DFT results

Crystal; Space group; Case; Functional; Remark; Result; measured
In2Na2GeSe6; #9; neutral Se vacancy defect (Vac(Se)) (site 2 of 6), 44-atom cell; HSE06; -; "calculated widest gap near the Fermi level 2.612 eV; calculated gap between filled and empty levels 2.612 eV"; undoped In2Na2GeSe6 (Cc): band gap 2.47 eV (powder, UV-vis-NIR diffuse reflectance)
Pt2Nb; #71; (110) face, 4.6 Å film; PBEsol; -; density of states within about 0.2 eV of the Fermi level 0.570 states/eV per atom; -
Ga4YSr; #119; (100) face, 4.2 Å film; r²SCAN+SOC; doubtful: it includes the strain energy of another functional's geometry; surface energy 1.04 J/m2; -
AlIn3P3As; #8; neutral F interstitial (F(i)), 32-atom cell, from the pure elements; r²SCAN+D3(BJ)-ATM; doubtful: it includes the strain energy of another functional's geometry; formation energy -2.47 eV; -
Mn2TiO6; #162; (10-10) face, 16.5 Å film; HSE06; not the ground state; calculated band gap 1.64 eV; -
hexagonal YGaO3; P63cm; S substituting for O (site 3 of 4), 1 in 18; PBEsol; -; substitution energy 3.58 eV; -
Cu2LaMg6; #123; Mn dopant on a Cu site (Mn(Cu)), 12.5% Mn; HSE06; doubtful: the k-mesh, or the interpolation on it, may be too coarse; "density of states within about 0.4 eV of the Fermi level 0.443 states/eV per atom; spin polarisation near the Fermi level -0.12 %"; -
Al2Ga3InP6; #21; Pb dopant on an Al site (Pb(Al)), 1 in 4; HSE06; -; "calculated widest gap near the Fermi level 0.931 eV; calculated gap between filled and empty levels 0.000 eV"; -
Al4ZnAs4Se; #160; (11-20) face, 6.0 Å film; r²SCAN; -; surface energy 0.82 J/m2; -
ordered Hf0.5Ti0.5W7; #65; neutral antisite Hf on the W sublattice (Hf(W)) (site 1 of 6), 32-atom cell, from the pure elements; PBEsol; -; formation energy 0.39 eV; -
Ga2InP3; #12; (100) face, 6.0 Å film; HSE06; -; surface energy 0.76 J/m2; -
GaAgSTe; #9; (010) face, 8.4 Å film; PBEsol; -; ionization potential 5.36 eV; -
FeTi5N6; #12; (010) face, 4.5 Å film; r²SCAN; not the ground state; magnetic moment 0.28 μB/atom; -
Ga2Cu9Sc; #12; Cd dopant on a Ga site (Cd(Ga)), 1 in 6; r²SCAN; -; density of states within about 0.4 eV of the Fermi level 0.442 states/eV per atom; -
orthorhombic CuGeO3; -; As dopant on a Ge site (As(Ge)), 1 in 8; r²SCAN+rVV10; not the ground state; "calculated widest gap near the Fermi level 0.806 eV; calculated gap between filled and empty levels 0.000 eV"; undoped CuGeO3 (orthorhombic chain germanate, Pmma): band gap 3.5 eV (optical absorption)
ordered K0.5Li0.5Br; #63; (010) face, 7.2 Å film; r²SCAN; -; electron affinity 2.17 eV; -